First-principles data

Compound & Space group & System & Method & Remark & Result & measured \\
\hline
Ga3CuP2Te2 & P-4m2 & - & HISS & doubtful & conduction-band effective mass 0.24 m0 & - \\
AgLaCaSe3 & P2_1/m & - & DFT (PBEsol) & - & lowest zone-center optical phonon frequency (negative if imaginary) 48.12 cm⁻¹ & - \\
CoFeCrSi & F-43m & - & MACE-MPA-0 (machine-learned potential) & - & enthalpy of formation -0.3 eV per atom & - \\
HfIn2MgO6 & R3 & - & AK13 & - & one-third of the trace of the high-frequency dielectric tensor 3.761; zero-frequency electronic refractive index (directional average) 1.939; linear birefringence (e-ray index minus o-ray index) -0.058 & - \\
KPbIrH6 & P3m1 & - & PET-OMat-S (machine-learned potential) & doubtful: it relaxed to a cell whose proportions differ from the given one's by over 8% & bulk elastic modulus 13 GPa & - \\
Ga2In3P4As & Imm2 & -1.5% (001) biaxial strain, out-of-plane dimension fixed & DFT (PBEsol) & - & lowest zone-center optical phonon frequency (negative if imaginary) 46.61 cm⁻¹ & - \\
CuFeP & P4/nmm & - & LAK & - & calculated band-gap energy 0.0 eV & - \\
VRuSb & F-43m & on the lattice of VFeSb & PET-OMat-S (machine-learned potential) & - & vL (polycrystal) 5.992 km s⁻¹; aggregate shear-wave velocity VS 2.240 km s⁻¹; Debye temperature from elastic constants 299.5 K & - \\
Lu4CNO2 & I4/mmm & - & DFT (PBEsol) & - & mean density of states in a window of roughly ±0.2 eV centred on EF 0.164 states/eV per atom; VRH shear modulus G 135.6 GPa; VRH Young's modulus 322.5 GPa; elastic stiffness constant C11 376.6 GPa; elastic stiffness constant C12 68.23 GPa; elastic stiffness constant C13 65.48 GPa & - \\
MoSc2O6 & I-42m & - & DFT (r2SCAN) & - & conduction-band effective mass 2.55 m0 & - \\
Cd3ZnTe4 & R3m & - & rev-vdW-DF2 & - & calculated direct gap Eg,dir 0.412 eV & - \\
PdTl2ClBr3 & Amm2 & - & DFT (r2SCAN) & - & conduction-band effective mass 0.75 m0 & - \\
Ga2Mg2Ca & I4/mmm & - & DFT (r2SCAN) & without LO-TO splitting & highest-frequency Γ mode without LO–TO splitting 267 cm⁻¹ & - \\
AlSc5N6 & Pmmm & - & PET-OMAD-S (machine-learned potential) & - & bulk elastic modulus 205 GPa & - \\
ZnCu2GeSe3Te & Cm & - & PET-MAD-S 1.6 (machine-learned potential) & - & bulk elastic modulus 60 GPa & - \\
W4Al & I4/m & - & hybrid DFT (HSE06) & - & calculated band-gap energy 0.0 eV & - \\
AsSI & P3m1 & lattice parameters set to SbSI values & HSE06+D3 & - & mean nearest-neighbour distance 2.717 Å; mean bond length between the As site and its 3 nearest neighbours 2.576 Å & - \\
ZrSi4C5 & P3m1 & - & RPA@r²SCAN & - & enthalpy of formation -0.2 eV per atom & - \\
PtAgKF6 & P312 & - & PET-MAD-S 1.6+D3(BJ) (machine-learned potential) & - & bulk elastic modulus 23 GPa & - \\
PtCo2FeN & P4/mmm & - & hybrid DFT (HSE06) & without LO-TO splitting & highest-frequency Γ mode without LO–TO splitting 697 cm⁻¹ & - \\
Hg5SSe4 & I4/mmm & - & DFT (r2SCAN) & - & mean density of states in a window of roughly ±0.2 eV centred on EF 0.465 states/eV per atom & - \\
TaKAs2 & I-42d & - & DFT (r2SCAN) & - & cell volume per atom 34 Å³/atom & - \\
InGa2AlAs4 & I-4 & - & SOGGA & - & calculated direct gap Eg,dir 0.650 eV & - \\
Ba4PoTe3 & Pm-3m & (001) in-plane biaxial strain of +2.4% & DFT (PBEsol) & - & elastic strain energy 11.48 meV atom⁻¹; average in-plane stress (σxx + σyy)/2 (tensile > 0) 1.688 GPa & - \\
PS & C2/c & at 4 GPa & HSE06+D3 & - & a 9.189 Å; b lattice parameter 8.459 Å; c 8.254 Å; mass per unit volume 2.690 g/cm3; mean nearest-neighbour distance 2.086 Å; shortest P–X distance (X in the first shell) 2.081 Å & PS (α, C2/c) at ambient pressure: density 2.22 g/cm³; PS (C2/c): a = 9.771, b = 9.047, c = 8.746 Å (X-ray diffraction, on the paper's own axes) \\
Na6H4IBr & C2/m & - & DFT (r2SCAN) & - & lowest zone-center optical phonon frequency (negative if imaginary) 53.38 cm⁻¹; one-third of the trace of the high-frequency dielectric tensor 3.015; zero-frequency electronic refractive index (directional average) 1.736 & - \\
Cs2SI4Br2 & I4/mmm & - & WC & doubtful: it includes the strain energy of another functional's geometry & enthalpy of formation -0.9 eV per atom & - \\
Pd3TeSe5 & P3m1 & lattice parameters set to Pt3TeSe5 values & r²SCAN+D3(BJ) & without LO-TO splitting & highest-frequency Γ mode without LO–TO splitting 227 cm⁻¹ & - \\
AgPd2Hf & I4/mmm & - & hybrid DFT (HSE06) & - & cell volume per atom 17 Å³/atom & - \\
In4AsP3 & Pm-3m & uniaxially strained by +2% along [110] & DFT-LDA & - & mean density of states in a window of roughly ±0.2 eV centred on EF 0.582 states/eV per atom & - \\
VWNbRu & F-43m & - & OFR2 & doubtful & ⟨vF⟩ 2.729 10⁵ m/s & - \\
Zn2CdMg2O5 & R-3m & - & DFT (PBEsol) & - & zero-frequency electronic refractive index (directional average) 2.146 & - \\